Computed values

Within r2SCAN+rVV10, Bi5Ir2O12 (C2/m) is found to have a largest atomic moment of 0.23 μB, a magnetisation of 0.00 T, a size of the spin polarisation at Fermi level of 0.00 % and a lead of parallel spins over the best other order of -5 meV per magnetic atom.

Sr5Cr5O14 (R-3m) was studied in r2SCAN+U, where its largest atomic moment equals 2.30 μB, its magnetisation equals 0.00 T, its size of the spin polarisation at Fermi level equals 99 % and its lead of parallel spins over the best other order equals -68 meV per magnetic atom.

Within r2SCAN+rVV10, Sr4Ni (Cmcm) is found to have a largest atomic moment of 0.35 μB, a magnetisation of 0.00 T, a size of the spin polarisation at Fermi level of 0.00 % and a lead of parallel spins over the best other order of -15 meV per magnetic atom.

Within r2SCAN+rVV10, In31TcTe16Se32 (Cm) (remark: the magnetic order is undecided) is found to have a largest atomic moment of 2.56 μB, a magnetisation of 0.02 T and a lead of parallel spins over the best other order of 0.0 meV per magnetic atom.

Within r2SCAN+U, Nd8Cr7SbO24 (P-1) (remark: 4f moments left out) is found to have a largest atomic moment of 2.42 μB, a magnetisation of 0.07 T and a lead of parallel spins over the best other order of -29.3 meV per magnetic atom.

Within r2SCAN meta-GGA, Zn3Mn2Ta4O16 (P1) is found to have a largest atomic moment of 3.26 μB, a magnetisation of 0.00 T and a lead of parallel spins over the best other order of -16 meV per magnetic atom.

LaCo2Ga5 (Immm) was studied in r2SCAN meta-GGA (remark: the magnetic order is undecided), where its largest atomic moment equals 0.32 μB, its magnetisation equals 0.00 T, its size of the spin polarisation at Fermi level equals 0.00 % and its lead of parallel spins over the best other order equals -1 meV per magnetic atom.

Rh2CoSn (I4/mmm) was studied in r2SCAN meta-GGA, where its largest atomic moment equals 2.13 μB, its magnetisation equals 0.55 T and its size of the spin polarisation at Fermi level equals 21 %. In the lab, it shows a saturation moment per atom of 0.61 μB.

Sm2MnTiO6 (P21/c) was studied in r2SCAN+U+rVV10 (remark: 4f moments left out), where its largest atomic moment equals 4.15 μB, its magnetisation equals 0.00 T and its lead of parallel spins over the best other order equals -3 meV per magnetic atom.

Within r2SCAN+rVV10, WMo2O8 (Cmmm) (remark: the magnetic order is undecided) is found to have a largest atomic moment of 0.12 μB, a magnetisation of 0.05 T, a size of the spin polarisation at Fermi level of 21 % and a lead of parallel spins over the best other order of 3 meV per magnetic atom.

GeW7Si16O48 (C2) was studied in r2SCAN+U (remark: the magnetic order is undecided), where its largest atomic moment equals 0.92 μB, its magnetisation equals 0.19 T and its lead of parallel spins over the best other order equals 0.0 meV per magnetic atom.

Within r2SCAN+rVV10, CdUF6 (Fm-3m) (remark: the magnetic order is undecided) is found to have a largest atomic moment of 1.66 μB, a magnetisation of 0.14 T and a lead of parallel spins over the best other order of 0.0 meV per magnetic atom.

Within r2SCAN+rVV10, Na2Ni(C3H2O3N3)4·6H2O (P-1) (remark: the magnetic order is undecided) is found to have a largest atomic moment of 1.63 μB, a magnetisation of 0.04 T and a lead of parallel spins over the best other order of 0.0 meV per magnetic atom.

Fe13Ag3 (P4/mmm) was studied in r2SCAN meta-GGA, where its largest atomic moment equals 2.98 μB, its magnetisation equals 2.03 T, its size of the spin polarisation at Fermi level equals 69 % and its lead of parallel spins over the best other order equals 78 meV per magnetic atom.

Ni5Rh6 (P-1) was studied in r2SCAN+rVV10, where its largest atomic moment equals 0.97 μB, its magnetisation equals 0.69 T, its size of the spin polarisation at Fermi level equals 12 % and its lead of parallel spins over the best other order equals 18 meV per magnetic atom.

Li3Mn2(P2O7)2 (P1) was studied in r2SCAN+U, where its largest atomic moment equals 4.16 μB, its magnetisation equals 0.39 T and its lead of parallel spins over the best other order equals 1 meV per magnetic atom.

Cs2Mn3S4 (Ibam) was studied in r2SCAN+rVV10, where its largest atomic moment equals 4.10 μB, its magnetisation equals 0.00 T and its lead of parallel spins over the best other order equals -294 meV per magnetic atom.

Mo3RuB3 (Cmcm) was studied in r2SCAN meta-GGA (remark: the magnetic order is undecided), where its largest atomic moment equals 0.27 μB, its magnetisation equals 0.00 T, its size of the spin polarisation at Fermi level equals 0.00 % and its lead of parallel spins over the best other order equals -2 meV per magnetic atom.

Within r2SCAN+rVV10, GdH2Cl (R-3m) is found to have a largest atomic moment of 6.82 μB, a magnetisation of 0.00 T and a lead of parallel spins over the best other order of -4 meV per magnetic atom.

Within r2SCAN meta-GGA, quadruple perovskite DyCu3Mn4O12 (remark: 4f moments left out) is found to have a largest atomic moment of 2.71 μB, a magnetisation of 0.62 T, a size of the spin polarisation at Fermi level of 100 % and a lead of parallel spins over the best other order of -85 meV per magnetic atom.

Ba17SrCr12S36 (C2) was studied in HSE06 hybrid DFT (remark: the magnetic order is undecided), where its largest atomic moment equals 2.89 μB and its magnetisation equals 0.00 T.

Y2FeAl3 (R-3m) was studied in r2SCAN meta-GGA, where its largest atomic moment equals 2.86 μB, its magnetisation equals 0.27 T, its size of the spin polarisation at Fermi level equals 19 % and its lead of parallel spins over the best other order equals 14 meV per magnetic atom.

Y7ScMo8F48 (R-3) was studied in r2SCAN+U (remark: the magnetic order is undecided), where its largest atomic moment equals 1.76 μB, its magnetisation equals 0.00 T and its lead of parallel spins over the best other order equals 0.0 meV per magnetic atom.

Cs4Cu3F10 (C2/m) was studied in r2SCAN+U+rVV10, where its largest atomic moment equals 0.79 μB, its magnetisation equals 0.00 T and its lead of parallel spins over the best other order equals -3 meV per magnetic atom.